Computed values

FeGa$_2$O$_4$ [Imma, orthorhombic]; hybrid DFT (HSE06); E$_f$: -1.85 eV per atom
CuRh5Sc2B2 [P4/mbm]; DFT (r2SCAN); D$_{calc}$: 8.84 g/cm^3; decomposition energy (negative if stable): -31 meV atom⁻¹; E$_{coh}$: 5.93 eV per atom; electronic DOS g(E$_F$): 0.50 per eV per atom
Ba3IrO5 [P4/mmm]; DFT (r2SCAN); shear modulus of elasticity: 51 GPa; Young's modulus E: 132 GPa
La2Rh5B4 [Fmmm]; DFT (r2SCAN); D$_{calc}$: 8.85 g/cm^3; decomposition energy (negative if stable): -18 meV atom⁻¹; E$_{coh}$: 6.20 eV per atom; electronic DOS g(E$_F$): 0.34 per eV per atom
MgAl2SiN4 [I-42m]; DFT (r2SCAN); compression modulus: 202 GPa
ordered Mg$_{0.5}$Cd$_{0.5}$Se [P$\bar{4}$m2, tetragonal]; r2SCANh; magnetic moment per atom: 0.00 μB/atom
AlGe$_2$Bi [I$\bar{4}$2d, tetragonal]; r2SCAN+rVV10; E$_f$: 0.13 eV per atom
cadmium(II) chloride [I$\bar{4}$2d, tetragonal], (100) facet; r2SCAN+rVV10; surface energy: 0.17 J/m2
Sr$_2$Pd$_3$Sb$_2$As [Immm, orthorhombic], (001) facet; DFT (r2SCAN); surface energy: 0.80 J/m2
Ti$_2$ZnN [Cmcm, orthorhombic], (001) facet; learned potential, on a structure that it relaxed and DFT didn't; CO adsorption energy E$_{ads}$ by machine-learned force field (MLFF-optimised geometry, not re-optimised with DFT): -1.79 eV
Fe$_{17}$Ni$_{12}$ [I$\bar{4}$3m, cubic]; DFT (r2SCAN); magnetic moment per atom: 1.99 μB/atom
Hf$_3$Re [Immm, orthorhombic], (010) facet; DFT (r2SCAN); surface energy: 2.13 J/m2
ordered PbSe$_{0.25}$S$_{0.75}$ [R$\bar{3}$m, rhombohedral], (01$\bar{1}$5) facet; r2SCAN+rVV10; surface energy: 0.43 J/m2
Mg$_8$Hg$_3$OsS$_{12}$ [P1, triclinic]; DFT (r2SCAN); E$_f$: -1.03 eV per atom
URu2Pt [P4/mmm]; DFT (r2SCAN); shear modulus of elasticity: 120 GPa; Young's modulus E: 311 GPa
CBrF3 [P21/c]; r2SCAN+rVV10; E$_f$: -1.44 eV per atom
CaB$_2$C$_2$ [I4/mcm, tetragonal], (001) facet; DFT (r2SCAN); surface energy: 1.39 J/m2
LaAg$_2$Bi$_2$ [Cmcm, orthorhombic], (151) facet; r2SCAN+rVV10; surface energy: 0.84 J/m2
HfTaN [P4/nmm, tetragonal], (001) facet; DFT (r2SCAN); surface energy: 1.89 J/m2
Ca6MgAg2 [Immm], (101) surface; DFT (r2SCAN); surface energy: 0.59 J/m2
Y$_{12}$Ni$_6$Te [Im$\bar{3}$, cubic]; DFT (r2SCAN); D$_{calc}$: 5.50 g/cm^3; decomposition energy (negative if stable): 13 meV atom⁻¹; E$_{coh}$: 4.60 eV per atom; electronic DOS g(E$_F$): 0.91 per eV per atom
Bi$_2$Se [P$\bar{3}$m1, trigonal]; r2SCAN+rVV10; E$_f$: -0.23 eV per atom
Ag2C6H3O4SBr·H2O [P21/c]; r2SCAN+rVV10; E$_f$: -0.43 eV per atom
V$_8$N [C2/m, monoclinic]; DFT (r2SCAN); D$_{calc}$: 6.24 g/cm^3; decomposition energy (negative if stable): 28 meV atom⁻¹; E$_{coh}$: 5.04 eV per atom; electronic DOS g(E$_F$): 1.01 per eV per atom
tetragonal thallium indium ditelluride [I4/mcm, tetragonal], neutral indium vacancy ($\mathrm{V_{In}}$); DFT (r2SCAN); net moment change per monovacancy (ΔM$_{vac}$): 0.72 μ_B
1T-hafnium disulphide [P$\bar{3}$m1, trigonal]; DFT (r2SCAN); clamped-ion dielectric permittivity ε(∞): 7.51; vs lab value: electronic permittivity 6.2 (in the basal plane)
LaB3O6 [C2/c]; DFT (r2SCAN); magnetic moment per atom: 0.00 μB/atom
Nb3W [Fm-3m], (331) surface; r2SCAN+rVV10; surface energy: 2.99 J/m2
Ho$_5$Ir$_3$ [P6$_3$/mcm, hexagonal]; DFT (r2SCAN); E$_f$: -0.89 eV per atom
Sc$_2$MgO [R$\bar{3}$m, rhombohedral], (10$\bar{1}$4) facet; DFT (r2SCAN) (remark: on (10−14), nearest to Sc); E$_{FS}$(H$_2$ dissociation, adjacent fragments, r²SCAN): -1.55 eV
Mg$_{16}$Sn$_8$Ge$_8$SbP$_{31}$ [P1, triclinic]; r2SCANh; magnetic moment per atom: 0.00 μB/atom
Cu$_2$ZnIn$_2$S$_5$ [C222$_1$, orthorhombic], (011) facet, slab: large; the study of adsorption in HSE06+D4 (starting from r2SCAN+rVV10's structures); adsorption energy E$_{ads}$ of CO calculated using HSE06 with the D4 dispersion correction: -0.63 eV